As measured, bulk PbSeO4 (P21/c) has a band gap of 4.3 eV (powder, diffuse reflectance). Calculations on the (001) face of monazite-type lead(II) selenate (7.0 Å thick film) with HSE yield a computed min. direct gap of 4.964 eV.